Simulation summary

When rock-salt GaN (Fm-3m) is calculated with DFT (LDA), the volume is 9.3 Å³ per atom. When GaN (P63mc) is measured, the volume is 11.52 Å³/atom (diffraction).